{"formula": "V3Pb", "sg": "#194", "case": "under biaxial strain of -0.5% in the (0001) plane", "xc": "PET-OMat-S (machine-learned potential)", "atomic volume [A^3/atom]": 16.3, "experimental value": "unstrained V3Pb (Pm-3n): volume = 15.04 Å³/atom (diffraction)"}
{"formula": "příbramite (CuSbSe2)", "sg": "Pnma", "case": "-1% biaxial strain in the (010) plane", "xc": "PET-OMAD-S (machine-learned potential)", "atomic volume [A^3/atom]": 22.8}